Simulation summary

formula  symmetry  case  lab value  theory  remark  result
Sr₂P₂O₇  C2/m, monoclinic  Sn(P) center, x_Sn = 25%  -  r2SCAN  -  M_tot per cell 1 μ_B; maximum atom-resolved spin moment 0.190 μ_B
karrooite (MgTi₂O₅)  -  Cu(Ti) center, x_Cu = 12.5%  undoped MgTi2O5 (pseudobrookite, Cmcm): band gap = 3.4 eV  HSE06  -  theoretical max. energy gap near EF 2.000 eV; theoretical ε(lowest unoccupied) − ε(highest occupied) 1.620 eV; M_tot per cell 1 μ_B; maximum atom-resolved spin moment 0.731 μ_B
YScPd₂Ga₂(10-10) surface  P-3m1, trigonal  film 11.4 angstroms in thickness  -  PBEsol  -  density of states within about 0.2 eV of the Fermi energy 0.798 states/eV per atom
Fe2AsPSe2  P21  -  -  r2SCAN  -  me* 2.02 m0
ZrTa3Ga2  Fmm2  Sn substituting for Ta (next to 4 Ga, 8 Ta and 3 Zr), 1 in 18  -  PET-OMAD-S (machine-learned potential)  -  substitution energy E_sub 0.71 eV
In₂AlAs₃(10-10) surface  P-3m1, trigonal  film 16.9 angstroms in thickness  -  HSE06  doubtful: it includes the strain energy of another functional's geometry  surface energy per unit area 0.55 J/m2
Ti₆IrCo(100) surface  I4/mmm, tetragonal  film 8.5 angstroms in thickness  -  r2SCAN  doubtful  E_vac − EF 4.11 eV
AgInSn  F-43m  (110) surface, 7.0 Å film  -  WC  -  surface energy per unit area 0.72 J/m2
NbWMo2Te8  Pm  Se substituting for Te (site 7 of 8), 1 in 32  -  HSE06+D3(BJ)  doubtful: it includes the strain energy of another functional's geometry  substitution energy E_sub -0.30 eV
Ba₃ZrRu₂O₉  P6₃/mmc, hexagonal  Sn(Ru) center, sublattice concentration 1/4  -  PBEsol  -  density of states within about 0.4 eV of the Fermi energy 0.436 states/eV per atom
Pb₂SeTe  P4/mmm, tetragonal  P(Se) center (site 1 of 2), sublattice concentration 1/6  undoped PbSe0.5Te0.5 (alloy, Fm-3m): band gap = 0.3 eV (300 K, optical gap)  HSE06  -  theoretical max. energy gap near EF 0.614 eV; theoretical ε(lowest unoccupied) − ε(highest occupied) 0.000 eV
Hf2SnSe6  P-31m  sheet, 3 layers  -  r2SCAN+D3(BJ)  -  electron affinity 5.73 eV
Hg₂Zn₂STe₃  Cm, monoclinic  -  -  PBEsol  without LO-TO splitting  highest phonon wavenumber at q = 0 (without LO–TO splitting) 270 1/cm
AuGaSe₂  P4₂/m, tetragonal  I(Se) center, sublattice concentration 1/16  -  HISS  -  theoretical max. energy gap near EF 2.745 eV; theoretical ε(lowest unoccupied) − ε(highest occupied) 0.669 eV; M_tot per cell 1 μ_B; maximum atom-resolved spin moment 0.150 μ_B
YFePdSi₂(100) surface  I-4m2, tetragonal  film 5.9 angstroms in thickness  -  HISS  -  near-EF spin polarization 39.83 %; maximum atom-resolved spin moment 3.009 μ_B
Cu₃AsS₄  I-42m, tetragonal  N(S) center, sublattice concentration 1/16  -  PBEsol  -  substitution energy E_sub 1.73 eV